DFT results

| Crystal | Space group | Case | Theory | Remark | Result | measured |
|---|---|---|---|---|---|---|
| orthorhombic NbTaW6 | No. 65 | neutral Nb on the Ta site, 32-atom supercell | HSEsol | - | density of states within about 0.4 eV of the Fermi level 0.336 states/eV per atom | - |
| orthorhombic Pt3W | No. 59 | neutral W on the Pt site (site 2 of 2), supercell of 32 atoms, under tungsten-rich conditions | LDA | doubtful: it includes the strain energy of another functional's geometry | defect formation energy 0.06 eV | - |
| (1 0 0) tetragonal Au2BaInZn surface | No. 119 | 6.7 Å thick layer | vdW-DF3-opt2 | - | density of states within about 0.2 eV of the Fermi level 0.460 states/eV per atom | - |
| tetragonal Ge4NiPt3Ti4 | No. 115 | - | MACE-MPA-0 (machine-learned potential) | - | shear modulus (Hill average) 53.75 GPa; Young's modulus (Hill average) 144.5 GPa; elastic constant C11 228.3 GPa; elastic constant C12 102.3 GPa; elastic constant C13 129.5 GPa; elastic constant C33 209.0 GPa | - |
| orthorhombic CdMgS3Zn | No. 44 | - | LDA | - | volume 21.7 Å³ per atom | - |
| Mg2Ir3Sb | P-3m1 | (10-10) surface, 7.7 Å film | r²SCAN+SOC | doubtful: it includes the strain energy of another functional's geometry | surface energy 1.70 J/m² | - |
| triclinic Al7Fe9In5 | No. 1 | - | HSE03 | - | density of states within about 0.4 eV of the Fermi level 0.271 states/eV per atom; spin polarisation near the Fermi level -24.18 %; largest spin moment on one atom 2.812 μB | - |
| RhAu2Zn3 | P4/mmm | (110) surface, 8.6 Å film | r²SCAN | - | surface energy 1.23 J/m² | - |
| (11-20) trigonal AgAuPdSn surface | No. 156 | 4.6 Å thick layer | HSE03 | - | calculated band gap 0.00 eV | - |
| cubic Ge6Hf4Ru7 | No. 229 | neutral vacancy on the Ru sublattice (12-fold site), 34-atom cell, μi = μi(pure element) | PBEsol | - | defect formation energy 1.79 eV | - |
| (1 0 0) tetragonal GaNbZr surface | No. 139 | 3.8 Å thick layer | HSE06 | - | work function 3.65 eV | - |
| ε-InSe | No. 187 | - | SCAN | - | calculated band gap 0.69 eV | band gap 1.31 eV (4 K, near-band-edge photoluminescence peak) |